HSE06+D3 gives C6H8N10O10 (P-1) (+1.6% biaxial strain in the (010) plane) a lattice parameter a of 6.805 angstrom, a unit-cell parameter b of 6.677 angstrom, a unit-cell edge length c of 8.307 angstrom, a mass density of 1.806 g/cc, an average nearest-neighbor distance ⟨d<sub>NN</sub>⟩ of 1.203 angstrom and a minimum distance from H to its nearest neighbors of 1.021 angstrom. Experiment gives C6H8N10O10 (P-1) a = 6.713, b = 6.77, c = 8.138 Å (173 K, X-ray diffraction, on the paper's own axes).
GW (G0W0 from HSE06) predicts that AgInTe<sub>2</sub> (silver indium telluride) (Pmc2<sub>1</sub>) has a median photon energy of the optical transitions of 4.354 eV.
r2SCAN predicts that MgVCo<sub>4</sub>Ga<sub>2</sub> (P4/mmm) (on the lattice of MgVRh4Ga2) (remark: doubtful) has a DOS within ~0.2 eV of E<sub>F</sub> of 0.849 states/eV per atom, a spin polarization around the Fermi energy of -37.41 % and a maximum site-projected spin moment of 1.262 μ_B.
r2SCAN predicts that Pb2Zn2Se3Te (C2) has a V/N of 31.2 Å³ per atom.
PBEsol+SOC predicts that NaCl-type neptunium monophosphide has a DOS within ~0.2 eV of E<sub>F</sub> of 2.659 states/eV per atom, a maximum site-projected spin moment of 2.852 μ_B and a maximum on-site orbital magnetic moment (absolute value) of 3.409 μ_B. When NpP (Fm-3m) is measured, the ordered moment is 2.3 μB (NaCl type, for Np, larger of two moments in 3+3- structure).
PBEsol predicts that K<sub>4</sub>HClBr<sub>2</sub> (P2/m) has a theoretical bandgap of 3.76 eV.
GW (G0W0 from PBE) gives PtS (P42/mmc) (+1.5% biaxial strain in the (001) plane, other dimensions held) a theoretical min. direct gap of 1.169 eV. When unstrained PtS (P42/mmc) is measured, the optical gap is 0.8 eV (300 K, direct).
MACE-MPA-0 (machine-learned potential) gives CoGaAl (P4<sub>2</sub>/mmc) (+3% uniaxial strain along [001], other dimensions held) an E<sub>strain</sub> of 10.95 meV/atom and a uniaxial stress σ (positive in tension) of 7.499 GPa.